Simulation summary

Within AK13, Ba2TlInSb2 (space group Cm) (remark: doubtful) is found to have a CBM effective mass of 0.77 m₀. HfTiSe3S (space group C2) was studied in r²SCAN+rVV10 (remark: doubtful: the gap is so narrow that the bands may be inverted), where its CBM effective mass equals 0.54 m₀. Ag2CdGeS3Se (space group Cm) was studied in SevenNet-0 (machine-learned potential), where its mean atomic volume equals 24.6 Å^3/atom. Mg2NiN2 (space group C2/m) (+3% biaxial strain in the (001) plane, other dimensions held) was studied in PBEsol (remark: without LO-TO splitting), where its ω_max(Γ) equals 706 cm⁻¹. In the lab, ZnTe (zinc blende, F-43m) shows a highest zone-centre phonon of 177 cm⁻¹ (single crystal, 300 K, off-resonance Raman). Within bond-order (force field), zinc telluride (space group P6_422) (remark: doubtful: it relaxed to a cell whose proportions differ from the given one's by over 8%; without LO-TO splitting) is found to have an ω_max(Γ) of 252 cm⁻¹. Within HSE06, Ba3NAs (space group P6_3/mmc) is found to have a mean atomic volume of 30.6 Å^3/atom. WNi3 (space group P63/mmc) (on the lattice of WIr3) was studied in HSE06 (remark: doubtful), where its average DOS within approximately ±0.2 eV of the Fermi level equals 0.473 states/eV per atom. Within r²SCAN-L, ZnInGa (space group P4/nmm) is found to have an average DOS within approximately ±0.2 eV of the Fermi level of 0.401 states/eV per atom. BaSrPdZn (space group R3m) was studied in optB86b-vdW, where its mean atomic volume equals 34.3 Å^3/atom. SrRhSi6 (space group P4/mmm) (on the lattice of SrRhAl6) was studied in PBEsol (remark: doubtful: a control may not isolate what it is meant to, or may not be quite as described), where its average DOS within approximately ±0.2 eV of the Fermi level equals 0.329 states/eV per atom. ZrSe (space group P4/nmm) was studied in HISS, where its average DOS within approximately ±0.4 eV of the Fermi level equals 0.458 states/eV per atom. Within HSE06, NaIn3P2Te2 (space group P-4m2) is found to have a mean atomic volume of 31.4 Å^3/atom. Within PBEsol, TiAgB (space group Cmcm) (+2.4% biaxial strain in the (100) plane, other dimensions held) (remark: without LO-TO splitting) is found to have an ω_max(Γ) of 775 cm⁻¹. ZrInSi2 (space group P4/mmm) was studied in r2SCAN, where its mean atomic volume equals 18.3 Å^3/atom. GaAl6BN8 (space group P-4m2) (+2% biaxial strain in the (001) plane, other dimensions held) was studied in M06-HF, where its calculated band-gap energy equals 9.76 eV. MoCl6 (space group P-31m) was studied in rVV10 (remark: without LO-TO splitting), where its ω_max(Γ) equals 365 cm⁻¹. Within PBEsol+D3, Ag2CdPbS2Se2 (space group Fmm2) is found to have an average DOS within approximately ±0.2 eV of the Fermi level of 0.169 states/eV per atom. AgZnIn2 (space group Amm2) was studied in optB88-vdW (remark: doubtful: it includes the strain energy of another functional's geometry), where its heat of formation equals 0.02 eV/atom. Within LDA (VWN), VTaGe4 (space group C2/m) is found to have a calculated band-gap energy of 0.00 eV. Within HSE06, MgSc2Hf (space group P4/mmm) is found to have an elastic Debye temperature θD of 323.0 K. Within PBEsol, BeCa2O3 (space group Imm2) (remark: doubtful) is found to have a hole effective mass (harmonic mean over directions) of 5.158 m₀. In2SeS (space group R3m) was studied in r²SCAN+D3(BJ), where its ρ equals 5.066 g/cm^3, its average nearest-neighbour interatomic distance equals 2.583 Å, its unit-cell parameter a equals 3.946 Å, its c equals 24.85 Å and its average distance from the In site to its 4 nearest neighbors equals 2.634 Å. Zn3Al (space group C2/m) (-2% biaxial strain in the (010) plane) was studied in r²SCAN+D4 (remark: doubtful: the k-mesh, or the interpolation on it, may be too coarse), where its strain energy equals 4.322 meV atom⁻¹ and its mean in-plane normal stress in the tension-positive convention equals -1.776 GPa. Within PBEsol, GaScIn2N4 (space group Cm) (+2% biaxial strain in the (100) plane) is found to have a lowest zone-centre optic mode frequency (negative when imaginary) of 56.72 cm⁻¹. Within r2SCAN, MgZn5O6 (space group P-3m1) is found to have a lowest zone-centre optic mode frequency (negative when imaginary) of 68.28 cm⁻¹, a one-third of the trace of the high-frequency dielectric tensor of 4.395 and a mean long-wavelength refractive index of 2.096. Within PBEsol, Ta5Cr (space group C2/m) (-2% uniaxial strain along [001]) is found to have an average DOS within approximately ±0.2 eV of the Fermi level of 1.217 states/eV per atom, a strain energy of 4.079 meV atom⁻¹ and a uniaxial tensile stress (negative in compression) of -3.918 GPa. NiAuIn (space group Imma) was studied in PET-OMat-S (machine-learned potential), where its heat of formation equals -0.15 eV/atom. Experimentally, unstrained MgZn3Te4 (alloy, F-43m) has a band gap of 2.4 eV (UV-vis-NIR transmittance). Within GW (G0W0 from PBE), MgZn3Te4 (space group P-43m) (-3% biaxial strain in the (110) plane) is found to have a calculated min. direct gap of 2.172 eV. Mg2Pd3Sn (space group P-3m1) was studied in r2SCAN, where its unit-cell parameter a equals 4.537 Å, its c equals 5.517 Å, its ρ equals 8.216 g/cm^3 and its average nearest-neighbour interatomic distance equals 2.738 Å. Within r2SCAN, InAl3As4 (space group Pmm2) is found to have a unit-cell parameter a of 4.084 Å, a unit cell dimension b of 8.181 Å, a c of 5.778 Å, a ρ of 4.262 g/cm^3 and an average nearest-neighbour interatomic distance of 2.476 Å. Si5C2Ge3 (space group R3m) (at 6 GPa) was studied in PBEsol, where its mean atomic volume equals 15.4 Å^3/atom. Within PET-MAD-S 1.6 (machine-learned potential), ScCd2 (space group P6/mmm) is found to have a heat of formation of -0.28 eV/atom.